[r2SCAN meta-GGA] CeRhSi2 in Cmcm: V/N = 18.5 A^3/atom
[DFT (PBE)] AgPt2Sm2 in P4/mbm: V/N = 22.9 A^3/atom
[r2SCAN meta-GGA] HgInNa in P63/mmc: V/N = 24.6 A^3/atom
[r²SCAN+rVV10] lithium niobate-type iron(II) titanate: V/N = 10.2 A^3/atom [lab value: FeTiO3 (R-3): volume 10.53 Å³/atom (diffraction)]
[r2SCAN meta-GGA] CaZn5 in P6/mmm: V/N = 17.0 A^3/atom
[r²SCAN+rVV10] F4LiMn in P2/c: V/N = 10.4 A^3/atom
[r2SCAN meta-GGA] Al3LaPt2 in C2/m: V/N = 18.9 A^3/atom
[r²SCAN+U] F5Fe2OTl in Immm: V/N = 14.1 A^3/atom
[r2SCAN meta-GGA] H3LiNi2 in C2/c: V/N = 6.4 A^3/atom
[r2SCAN meta-GGA] Ca2MnO6Os in P21/c: V/N = 11.2 A^3/atom
[DFT (PBE)] RbNiCl3 in P63/mmc: V/N = 26.0 A^3/atom [lab value: volume 24.74 Å³/atom (diffraction)]
[r²SCAN+U] Co2O5Rb3 in Cm: V/N = 18.5 A^3/atom
[r²SCAN+U] Fe2B3O6(OH)2 in Cm: V/N = 7.5 A^3/atom
[DFT (PBE)] O6ScSr2Ta in Fm-3m: V/N = 13.6 A^3/atom
[r2SCAN meta-GGA] Mn4Ni2P6Sr3 in I4/mmm: V/N = 18.7 A^3/atom
[r2SCAN meta-GGA] La3NbSn2Sb3 in P63/mcm: V/N = 27.9 A^3/atom